DFT results

Q: What does PBEsol give for La2VNiO6 (R-3, rhombohedral) (+1% (0001) biaxial strain) (remark: not the ground state)?
A: The computed VBM–CBM gap is 0.00 eV.

Task: estimate the r2SCAN0 result for brannerite-type ZnV2O6 (C2/m) (+3% biaxial strain in the (010) plane, other dimensions held).
Answer: computed VBM–CBM gap 4.75 eV
In experiments on unstrained ZnV2O6 (C2/m), the band gap is 2.09 eV (powder, diffuse reflectance).

Q: What does LAK give for Pb4TiRuO8 (Cmmm, orthorhombic) (remark: doubtful: so small a gap may close between the k-points)?
A: The computed VBM–CBM gap is 0.09 eV.

Q: What does HISS give for C18H4F4N4S4 (P-1, triclinic) (P = 1.5 GPa)?
A: The computed VBM–CBM gap is 2.00 eV.